DFT results

r2SCAN run on ZnSr2N2 [#139] finished: V/N = 19.1 Å3/atom [experimental value: volume 19.24 Å³/atom (diffraction)]
LDA run on fluorite-type BaF2, at 8 GPa finished: V/N = 16.9 Å3/atom [experimental value: BaF2 (Fm-3m) at ambient pressure: volume 19.86 Å³/atom (diffraction)]
revTPSS run on BiNaS2 [#166] finished: V/N = 23.9 Å3/atom
r2SCAN+rVV10 run on Al2GaSbP2 [#156] finished: V/N = 23.0 Å3/atom
PBE run on InB3N4 [#215] finished: V/N = 8.2 Å3/atom
PET-OMat-S (machine-learned potential) run on gamma-VH2 [Fm-3m], -1.5% biaxial strain in the (001) plane finished: V/N = 6.1 Å3/atom [experimental value: unstrained VH2 (Fm-3m): volume 6.49 Å³/atom (diffraction)]
MACE-MPA-0 (machine-learned potential) run on HAlO2 [Pmn21], +1.5% biaxial strain in the (001) plane finished: V/N = 7.5 Å3/atom [experimental value: unstrained HAlO2 (Pmn21): volume 7.05 Å³/atom (diffraction)]
PBEsol run on Sr4S3O [#221] finished: V/N = 24.6 Å3/atom
EAM (force field) run on Mo3Au [Fm-3m] finished: V/N = 16.4 Å3/atom
PET-OMat-S (machine-learned potential) run on Al2ZnO4 spinel [#227], at 3 GPa finished: V/N = 9.6 Å3/atom [experimental value: Al2ZnO4 (Fd-3m) at ambient pressure: volume 9.46 Å³/atom (diffraction)]
MACE-MPA-0 (machine-learned potential) run on B11 TiAu [P4/nmm] finished: V/N = 16.8 Å3/atom [experimental value: TiAu (Pm-3m): volume 17.23 Å³/atom (diffraction)]
PBEsol run on Sn3Si5 [#215] finished: V/N = 25.0 Å3/atom
PET-MAD-S 1.6 (machine-learned potential) run on rutile SnO2 [#136] finished: V/N = 12.1 Å3/atom [experimental value: volume 11.91 Å³/atom (diffraction)]
r2SCAN run on bcc K, -1% uniaxial strain along [110] finished: V/N = 77.3 Å3/atom [experimental value: unstrained K (Im-3m): volume 71.77 Å³/atom (66 K, diffraction)]
SCAN run on NaCl finished: V/N = 21.5 Å3/atom [experimental value: volume 22.42 Å³/atom (295 K, diffraction)]
PBEsol run on AlB2N3 [#119], -0.5% biaxial strain in the (100) plane finished: V/N = 7.2 Å3/atom
PBEsol run on Al2PAs [#115], -1% biaxial strain in the (001) plane finished: V/N = 21.4 Å3/atom
MACE-MPA-0 (machine-learned potential) run on antiperovskite CdNi3N finished: V/N = 11.6 Å3/atom [experimental value: volume 11.40 Å³/atom (diffraction)]
WC run on Nb3Sb [#223], at 9 GPa finished: V/N = 17.2 Å3/atom [experimental value: Nb3Sb (Pm-3n) at ambient pressure: volume 18.19 Å³/atom (diffraction)]
r2SCAN run on TiVSi4 [#22] finished: V/N = 13.2 Å3/atom
r2SCAN run on In2AlN2P [#119] finished: V/N = 16.2 Å3/atom
PET-OMAD-S (machine-learned potential) run on HfSiC2 [P-4m2] finished: V/N = 12.9 Å3/atom
AM05 run on YInSc2N4 [#65] finished: V/N = 12.4 Å3/atom
PBE run on beta-brass (ZnCu) [Pm-3m] finished: V/N = 13.1 Å3/atom [experimental value: volume 12.77 Å³/atom (diffraction)]